Simulation summary

Within DFT-r2SCAN, GdScAu2Ge2 (P3m1) is found to have a D(EF) with spin-orbit interaction of 0.15 per eV per atom.
Within DFT-r2SCAN, Sc2Pt2GeSi3 (Cm) is found to have a R(450 nm) of 53 %, a R(550 nm) of 53 %, a R(633 nm) of 53 % and a R(650 nm) of 53 %.
Within DFT-r2SCAN, HfCo2Ir (#123) is found to have an electronic density of states at the Fermi level N(EF) of 0.66 per eV per atom.
Within DFT-r2SCAN, YCd2 (P6/mmm) is found to have an Y 4d partial density of states at the Fermi level per eV per Y atom of 1.26 and a Cd 4d partial density of states at the Fermi level per eV per Cd atom of 0.014.
Within DFT-r2SCAN, WO3 (P4/nmm) is found to have a me* in the ab plane of 0.19 m_e. As measured, WO3 (P21/c) has an electron mass of 0.9 m_e (298 K, approximate value).
CaAgIn5 (#123) was studied in DFT-r2SCAN, where its 4d-projected electron count per Ag site in the occupied bands equals 9.7, its occupied Ag 4d band centre relative to EF equals -5.69 eV, its 5s-projected electron count per In site in the occupied bands equals 1.3, its occupied In 5s band centre relative to EF equals -5.33 eV, its 5p-projected electron count per In site in the occupied bands equals 2.1 and its occupied In 5p band centre relative to EF equals -3.05 eV.
Within r2SCAN shifted to the HSE06 gap, Sm3BiO3 (C2/m) is found to have a refractive index n along [010] at λ = 589 nm of 3.13, a refractive index at 589 nm for light polarized at 10° to a of 3.15 and a refractive index at 589 nm at 39° to the c axis of 3.68.
Ca2IrCu3Ga4 (#115) was studied in DFT-r2SCAN, where its average Bader volume of Ca equals 13.5 Å³, its average Bader volume of Ir equals 24.4 Å³, its average Bader volume of Cu equals 17.1 Å³ and its average Bader volume of Ga equals 17.7 Å³.
Within DFT-r2SCAN, SrS3 (#113) is found to have a G of 25.6 GPa, a Young's modulus of elasticity of 64.0 GPa, a Poisson's ratio of 0.25, a density of 3.38 g cm⁻³, a bulk modulus under hydrostatic loading of 42.3 GPa and an AU of 0.72.
Within DFT-r2SCAN, CaRh3GeSi (#187) is found to have an average volume per atom of 16.6 A^3/atom.
C3H13CaO11P (#4) was studied in r2SCAN+rVV10, where its average volume per atom equals 9.0 A^3/atom. When it is measured, the volume is 9.31 Å³/atom (85 K, diffraction).
ErIrSi (#62) was studied in DFT-r2SCAN, where its Drude plasma energy ħΩ_p equals 2.70 eV, its rms band velocity at the Fermi level equals 3.99 ×10⁵ m/s, its electrical resistivity times electron MFP equals 28.2 ×10⁻¹⁶ Ω m², its ωp,min equals 2.21 eV, its largest principal value of ωp equals 3.11 eV and its figure of merit ρλ along the optimal transport axis equals 21.2 ×10⁻¹⁶ Ω m².
Within DFT-r2SCAN, Nb4Co5Bi5 (#82) is found to have a Pugh ratio (K/G) of 2.01, a speed of sound (longitudinal) of 4.63 km/s, a shear-wave speed cs of 2.53 km/s, a Debye-averaged speed of sound of 2.82 km/s, a TD of 313 K and a theoretical minimum κL of 0.75 W/m-K.
Within r2SCAN+rVV10, C7H8Cl3N4ORe (#2) is found to have a G of 6.0 GPa, a Young's modulus of elasticity of 15.7 GPa, a Poisson's ratio of 0.32, a density of 2.68 g cm⁻³, a bulk modulus under hydrostatic loading of 13.7 GPa and an AU of 3.7.
RbMnNpO6 (#149) was studied in r2SCAN+U, where its magnetic moment at the Mn site equals 2.57 μ_B and its magnetic moment at the Np site equals 0.11 μ_B.
Within r2SCAN+rVV10, NH4SCN (#14) is found to have a hole effective mass at 7 degrees from the crystallographic a direction of 2.1 m_e, an effective mass of holes in the b direction of 5.3 m_e and an effective mass of holes at 7° to the ab-plane normal of 7.3 m_e.
KMnBr2Cl (P4/mmm) was studied in DFT-HSE06, where its calculated direct gap Eg^dir equals 4.72 eV.
SrPtIn4 (#63) was studied in DFT-r2SCAN, where its D(EF) with spin-orbit interaction equals 0.32 per eV per atom.
Within DFT-r2SCAN, HfAuSi (#12) is found to have a 5d-projected electron count per Hf site in the occupied bands of 3.3, an occupied Hf 5d band centre relative to EF of -2.88 eV, a 5d-projected electron count per Au site in the occupied bands of 9.5, an occupied Au 5d band centre relative to EF of -6.00 eV, a 3p-projected electron count per Si site in the occupied bands of 3.1 and an occupied Si 3p band centre relative to EF of -4.58 eV.
Within DFT-r2SCAN, CaBeO2 (P3121) is found to have an E_form of -3.06 eV per atom.
Within DFT-r2SCAN, Ti4RhPt3 (#6) is found to have an unscreened Drude ħω_p of 2.91 eV, a smallest principal value of unscreened ħω_p of 2.85 eV, a lowest plasmon frequency of 12.32 eV, a solar absorptance at zero transmittance of 45 %, a daylight transmission at 10 nm thickness of 19 % and a bandwidth of hyperbolic dispersion of 0.00 eV.
Sr3Pd6Sb5 (#59) was studied in DFT-r2SCAN, where its average Bader volume of Sr equals 18.8 Å³, its average Bader volume of Pd equals 21.9 Å³ and its average Bader volume of Sb equals 27.2 Å³.
V2FePd6 (#69) was studied in r2SCAN + SOC, where its magnetocrystalline anisotropy constant equals 0.78 MJ/m³ and its magnetic anisotropy ΔE equals 0.21 meV per magnetic atom.
W2Ni3Si (P63/mmc) was studied in DFT-r2SCAN, where its C_abs/V of a small sphere in water (400–700 nm) equals 12 μm²/μm³ and its C_abs/V of a small sphere in water (700–1350 nm) equals 3.6 μm²/μm³.